Au3In(0001) surface (P6_3/mmc) by r2SCAN+rVV10 → γ_surf 1.11 J m-2
Ni6RuZn (I41/amd) by r2SCAN → V/N 11.1 A^3/atom
SrCu15ZnGa8Al7Te32 (P1) by HSEsol → computed band gap 1.49 eV
GaCrO3 (R32), (01-12) surface by r2SCAN+U → γ_surf 1.58 J m-2
Zr3WN6(111) surface (Ia-3) by r2SCAN → γ_surf 1.19 J m-2
Sc2HfN3 (P-3m1) by r2SCAN → magnetic moment 0.00 μB/atom
Ga2VO4(AsO4) (P3_221) by r2SCAN+rVV10 → E_ST (electron) 0.79 eV, energy of the self-trapped electron level below the conduction band edge 1.71 eV
Ag3CrF6 (R-3) by r2SCAN → bulk modulus B_0 62 GPa
LiCa2AlAs2Se (P2/m) by r2SCAN → E_f -1.41 eV per atom
tetragonal BaO2 by DD-RSH-CAM with spin-orbit coupling → offset of the lowest direct gap above the band gap calculated with DD-RSH-CAM 0.00 eV
Al4V7O16 (R-3m) by r2SCAN → V/N 10.2 A^3/atom
Ta4VW2SnS2 (P4/mmm) by r2SCAN → mass density 11.99 g/cm^3, decomposition energy ΔE_d (compound minus competing phases) 211 meV atom⁻¹, cohesive energy (E_coh) 6.49 eV per atom, density of states at the Fermi level 0.66 per eV per atom
SrIn2O4 (Fd-3m) by HSE06 → computed band gap 3.31 eV [measured: SrIn2O4 (Pnma): optical gap 3.8 eV (from a Tauc plot, at an unstated temperature, by diffuse reflectance, on a powder)]
MgBeH4 (Pnma) by QSGW with the vertex → vertex-corrected QSGW band gap 6.78 eV, lowest direct QP bandgap (QSGW incl. vertex correction) 7.31 eV
SrHf4N6 (Cmcm) by HSE06 → computed band gap 1.35 eV
CsYS2 (R-3m) by HSE06 → computed min. direct gap 3.69 eV, computed E_g^SOC 3.02 eV
double perovskite Ca2GaTaO6 by r2SCAN → computed band gap 4.95 eV
ScHfVMo3C6 (P-6c2), dilute Cu solute by r2SCAN → Cu solution energy E_sol 3.18 eV, Cu solution enthalpy at saturation 3.18 eV, volume change per Cu solute atom -4.6 Å³, solution enthalpy difference (at saturation minus from the element) 0.00 eV
Zr6Al4N3 (C2/m) by r2SCAN → V/N 15.7 A^3/atom
BaIrTe2 (P4/nmm) by r2SCAN → V/N 30.5 A^3/atom
La3CTe (Pnma), (102) surface by PBEsol → γ_surf 0.66 J m-2
TaPt5Si (P4/mmm) by r2SCAN → mass density 18.09 g/cm^3, decomposition energy ΔE_d (compound minus competing phases) 29 meV atom⁻¹, cohesive energy (E_coh) 6.60 eV per atom, density of states at the Fermi level 0.61 per eV per atom
BiNb2S4 (Pmc2_1) by r2SCAN+rVV10 → mass density 5.33 g/cm^3, decomposition energy ΔE_d (compound minus competing phases) 54 meV atom⁻¹, cohesive energy (E_coh) 5.11 eV per atom, density of states at the Fermi level 0.45 per eV per atom
BaRh8Ga6Bi2 (P4/mmm) by r2SCAN → decomposition energy ΔE_d (compound minus competing phases) 2 meV atom⁻¹, density of states at the Fermi level 0.30 per eV per atom